Computed values

[HLE17] orthorhombic BaV2O5(SeO3) (Pnma), geometry: r2SCAN: calculated band gap = 1.91 eV; vs expt.: band gap 2.13 eV (powder, UV-vis diffuse reflectance)
[r2SCAN+D3] cubic ScNi2 (Fd-3m): volume = 13.2 Å³/atom; vs expt.: volume 13.72 Å³/atom (diffraction)
[optB88-vdW] antifluorite Be2C: calculated band gap = 1.40 eV
[HSE] cubic Pd2MnSn (Fm-3m): formation energy = -0.72 eV/atom
[rev-vdW-DF2] ferroselite (FeSe2): isotropic shear modulus = 95.2 GPa, isotropic Young's modulus = 228 GPa, isotropic Poisson's ratio = 0.198, elastic constant C11 = 225 GPa, elastic constant C12 = 48.0 GPa, elastic constant C13 = 89.9 GPa
[revTPSS] BiCdO2Cl (P21/m): calculated least direct gap = 3.22 eV
[BEEF-vdW] orthorhombic VOCl (Pmmn): formation energy = -1.89 eV/atom; vs expt.: formation enthalpy -607 kJ/mol (298.15 K)
[r2SCAN+rVV10] rutile MgF2 (remark: without LO-TO splitting): highest zone-center phonon frequency = 524 cm-1; vs expt.: highest zone-centre phonon 511.2 cm⁻¹ (rutile, single crystal, 300 K, Raman spectroscopy)
[PET-MAD, Reuss's bound at 300 K, on a structure that the potential relaxed and DFT didn't] CaZn2 (Imma): bulk modulus = 44 GPa
[revPBE+D3] tetragonal CeRhIn5 (P4/mmm): isotropic shear modulus = 47.7 GPa, isotropic Young's modulus = 119 GPa, isotropic Poisson's ratio = 0.248, elastic constant C11 = 147 GPa, elastic constant C12 = 36.0 GPa, elastic constant C13 = 51.9 GPa; vs expt.: C11 146.7 GPa (tetragonal HoCoGa5 type, single crystal, 300 K, resonant ultrasound spectroscopy), C12 45.8 GPa (tetragonal HoCoGa5 type, single crystal, 300 K, resonant ultrasound spectroscopy), C13 54 GPa (tetragonal HoCoGa5 type, single crystal, 300 K, resonant ultrasound spectroscopy)
[HSE06, corrected for spin-orbit coupling] C15 NdPt2: formation energy = -1.14 eV/atom; vs expt.: formation enthalpy -293.8 kJ/mol (powder, direct synthesis calorimetry)
[GGA-PBE] AgAuTe4 (P2/c): formation energy = -0.07 eV/atom
[CAM-B3LYP] claudetite (As2O3) (P21/c), cell and ions relaxed in r2SCAN+rVV10: calculated least direct gap = 8.32 eV; vs expt.: band gap 4.0 eV (monoclinic)
[r²SCAN] tetragonal perovskite BaTiO3: lattice constant a = 3.972 Å, lattice constant c = 4.113 Å; vs expt.: a = 4.01 Å
[optB88-vdW] tetragonal Na3PS4: formation energy = -0.98 eV/atom
[B3LYP] NaCl-type KBr: TO phonon at Γ = 99.1 cm⁻¹; vs expt.: zone-centre TO phonon 113 cm⁻¹ (rock-salt, single crystal, from assignment of second-order Raman spectra)
[optB86b-vdW] olivine-type LiNiPO4: lattice constant a = 10.002 Å, lattice constant b = 5.852 Å, lattice constant c = 4.685 Å; vs expt.: a = 10.02 Å (olivine, orthorhombic Pnma, Pnma setting, on the paper's own axes)
[GGA-PBE] monoclinic KYbSiS4 (P21): spin moment of Yb = 0.55 μB
[RPBE, Reuss's bound, as under hydrostatic pressure] delafossite PdCrO2: bulk modulus = 145 GPa
[r2SCAN with spin-orbit coupling] tetragonal AgGaTe2 (I-42d), cell and ions relaxed in r2SCAN+rVV10 (remark: by independent particles and with the shift to HSE06's gap): electronic permittivity = 9.32; vs expt.: electronic permittivity 11.86 (chalcopyrite, in the basal plane)
[GGA-PBE] hexagonal Cs3As (P63cm): volume = 50.4 Å³/atom; vs expt.: volume 46.77 Å³/atom (293 K, diffraction)
[B3LYP] gamma-CuBr (F-43m): volume = 24.9 Å³/atom; vs expt.: volume 23.03 Å³/atom (diffraction)
[vdW-DF3-opt2] brownmillerite Ca2Fe2O5: lattice constant a = 5.416 Å, lattice constant b = 14.676 Å, lattice constant c = 5.535 Å; vs expt.: a = 5.39, b = 14.68, c = 5.64 Å (diffraction, on the paper's own axes)
[LAK] filled skutterudite CeFe4P12: formation energy = -0.34 eV/atom
[DFT-LDA] La4Cu6MnS10 (P-1): spin moment of Mn = 3.96 μB
[G0W0 from r2SCAN] chalcopyrite ZnSiAs2 (I-42d), geometry: r2SCAN: calculated band gap = 1.93 eV; vs expt.: band gap 1.7 eV
[r²SCAN] blue gold (AuIn2): bulk modulus = 68 GPa
[RPBE] phenakite-type Li2BeF4: volume = 11.9 Å³/atom; vs expt.: volume 10.82 Å³/atom (diffraction)
[rev-vdW-DF2] tetragonal CeB4 (P4/mbm): spin moment of Ce = 0.00 μB
[LC-ωPBE] monoclinic SnGeS3 (P21/c), cell and ions relaxed in r2SCAN+rVV10: calculated band gap = 6.62 eV; vs expt.: band gap 2.23 eV
[optB88-vdW] δ-AlO(OH) (Pmn21): elastic constant C33 = 335 GPa, elastic constant C44 = 160 GPa, elastic constant C66 = 123 GPa
[SCAN] CaC2-type LuC2: formation energy = -0.25 eV/atom; vs expt.: formation enthalpy -117 kJ/mol, or -0.404 eV/atom (298 K)